Q: What does r2SCAN+rVV10 give for Cu8Ir (space group I4/mmm, No. 139)?
A: The volume is 11.7 Å³/atom.

Q: What does DFT-LDA give for WSi5C6 (space group P3m1, No. 156)?
A: The volume is 10.6 Å³/atom.

Q: What does r2SCAN meta-GGA give for theta-TaN (space group P-6m2)?
A: The lattice constant a is 2.936 Å, the lattice constant c is 2.885 Å, the density is 15.03 g/cm³, the mean distance to the nearest neighbour is 2.226 Å and the mean distance from Ta to its 6 nearest neighbours is 2.226 Å.
Experimentally, it has a = 2.936, c = 2.885 Å (B_h). Experimentally, TaN (phase not stated) has a density of 14.1 g/cm³ (X-ray density).

Q: What does rMS-RPBEl give for Ta4Nb4SiGe3 (space group Amm2, No. 38) (remark: doubtful)?
A: The density of states within about 0.4 eV of the Fermi level is 0.525 states/eV per atom.

Q: What does HSE06 hybrid DFT give for Ni2EuSi2 (space group I4/mmm, No. 139)?
A: The net moment is 0.00 μB/atom.

Q: What does GGA-PBEsol give for Zn2Y3Si (space group P4/mmm, No. 123)?
A: The density of states within about 0.2 eV of the Fermi level is 0.673 states/eV per atom, the shear modulus (Hill average) is 30.18 GPa, the Young's modulus (Hill average) is 79.46 GPa, the elastic constant C11 is 93.04 GPa, the elastic constant C12 is 59.99 GPa and the elastic constant C13 is 59.71 GPa.

Task: estimate the r2SCAN meta-GGA result for ZnCsSbBr6 (space group P312, No. 149) (remark: doubtful).
Answer: hole mass (harmonic mean over directions) 5.914 m_e

Q: What does GGA-PBEsol give for Au2Sb (space group Fm-3m)?
A: The energy of formation is 0.10 eV/atom.

Task: estimate the HISS result for CdLaMg4 (space group P4/mmm, No. 123) (remark: without LO-TO splitting).
Answer: top optical phonon 229 cm-1

Q: What does SevenNet-l3i5 (machine-learned potential) give for KNaSeO4 (space group I-4, No. 82)?
A: The lowest optical phonon at the zone centre (negative if imaginary) is 54.80 cm⁻¹.

Q: What does MS-B86bl give for VTi2C2Si (space group P-6m2, No. 187)?
A: The volume is 11.5 Å³/atom.

Q: What does HSE06 hybrid DFT give for Zn3MgS4 (space group P-4m2, No. 115)?
A: The calculated band gap is 3.60 eV.
Experiment gives Zn0.75Mg0.25S (alloy, P63mc) a band gap of 3.95 eV (film, 300 K, optical transmission).

Task: estimate the rev-vdW-DF2 result for L12 Co3Ta (under biaxial strain of +1.5% in the (001) plane).
Answer: density of states within about 0.2 eV of the Fermi level 0.965 states/eV per atom, mean Fermi velocity 2.520 10⁵ m/s, energy relative to the unstrained cell 6.502 meV/atom and mean in-plane stress, positive in tension 5.628 GPa

Q: What does PET-MAD-S 1.6 (machine-learned potential) give for GaB2P2Sb (space group P3m1, No. 156)?
A: The bulk modulus is 108 GPa.

Task: estimate the r2SCAN-L result for Mn6N (space group P-31m, No. 162).
Answer: density of states within about 0.2 eV of the Fermi level 1.113 states/eV per atom

Q: What does PET-OMat-S (machine-learned potential) give for Cs2MgPbTe4 (space group I-42m)?
A: The volume is 42.0 Å³/atom.